DFT results

SCAN run on TiSi3O8 (Cmmm) finished: calculated band gap = 2.25 eV
GW (G0W0@PBE) run on AgLiTa2O6 (#65) finished: calculated band gap = 2.97 eV
HSE06@PBE run on MoWO6 (#99), uniaxial [110] strain of -3.6% (remark: doubtful: the cells may differ in a second way, such as a distortion that only some of them made, so their differences needn't come from the stated change) finished: calculated band gap = 1.21 eV
HSE06@PBE run on MgZnO2 (#8) finished: calculated band gap = 3.64 eV; vs measured: Mg0.5Zn0.5O (alloy): band gap 4.5 eV (film)
PBE run on LaYAl2O6 (#155), uniaxial [0001] strain of -1.6% finished: calculated band gap = 4.43 eV
GW (G0W0@PBE) run on RbSrLaTeO6 (F-43m) finished: calculated band gap = 5.07 eV
PBE0 run on Sr2TiSnO6 (#87) finished: calculated band gap = 5.34 eV
HSE06 run on ZrTiO4 (zirconium titanate) (#119) finished: calculated band gap = 3.75 eV; vs measured: ZrTiO4 (alloy, Pbcn): band gap 3.65 eV (diffuse reflectance at room temperature)
r2SCAN+D3(BJ) run on rock-salt lithium iodide finished: calculated band gap = 5.01 eV; vs measured: band gap 6.1 eV (rock salt, mostly low-temperature values)
HSE06@PBE run on Cs2Nb2I3Br3 (Amm2), +0.5% biaxial strain in the (001) plane finished: calculated band gap = 1.44 eV
GW (G0W0@PBE) run on ScInAl2N4 (#156), -0.75% equibiaxial strain in (11-20) finished: calculated band gap = 2.66 eV
LDA run on W3VS8 (#187), -1.5% equibiaxial strain in (0001) finished: calculated band gap = 0.00 eV
WC run on Hg3Zn3SeTe5 (#156) finished: calculated band gap = 0.00 eV
optB86b-vdW run on Sc4Se3Te3 (#5) finished: calculated band gap = 0.70 eV
HSE06@PBE run on Cd2SSe (#156), -1% equibiaxial strain in (0001) finished: calculated band gap = 1.42 eV
PBEsol run on 2H-carborundum (#186), -0.75% equibiaxial strain in (10-10) finished: calculated band gap = 2.09 eV; vs measured: unstrained SiC (2H, P63mc): band gap 3.2 eV